ferroelectric SrBi2Nb2O9, geometry optimized with r2SCAN by HISS => computed band gap 4.18 eV; vs expt.: band gap = 3.43 eV (powder, UV-visible absorption edge)
C4 Cd1 K2 N4 in Fd-3m by r²SCANh => elastic constant C33 22.1 GPa, elastic constant C44 2.5 GPa, elastic constant C66 2.5 GPa
Cs3Bi2I6Cl3 in P-3m1, on the r2SCAN+rVV10 structure by LC-ωPBE => computed least direct gap 6.91 eV; vs expt.: band gap = 2.07 eV
W18O49 in P2/m by B3LYP => volume 13.4 Å³/atom; vs expt.: volume = 13.13 Å³/atom (diffraction)
stibiocolumbite (NbSbO4) by r²SCANh => lattice constant a 5.552 Å, lattice constant b 4.920 Å, lattice constant c 11.887 Å; vs expt.: a = 5.557, b = 4.932, c = 11.795 Å (diffraction, on the paper's own axes)
LaSbS2Br2 in P21/c by HSE06, corrected for spin-orbit coupling => computed least direct gap 3.12 eV
H3 In1 O3 in R-3 by revPBE+D3 => computed band gap 2.95 eV; vs expt.: H3 In1 O3 (Im-3): band gap = 5.15 eV
alpha-BeBr2 by revPBE+D3 => lattice constant a 5.406 Å, lattice constant b 10.362 Å, lattice constant c 5.470 Å; vs expt.: a = 5.569, b = 10.405, c = 5.543 Å (diffraction, on the paper's own axes)
scheelite SrWO4 in I41/a by revPBE+D3 => energy of formation -2.62 eV/atom; vs expt.: formation enthalpy = -398.3 kcal/mol (298 K)
F5 Nb1 in C2/m by vdW-DF-cx => lattice constant a 9.775 Å, lattice constant b 14.641 Å, lattice constant c 5.231 Å, cell angle β 95.51 degrees; vs expt.: a = 9.627, b = 14.456, c = 5.128 Å (293 K, powder XRD, on the paper's own axes)
α-Bi2Se3 by LDA => bulk modulus 44 GPa; vs expt.: bulk modulus = 32.9 GPa (powder, equation-of-state fit)
Bi4 Cs1 Te6 in C2/m by PBE+D3 => energy of formation -0.36 eV/atom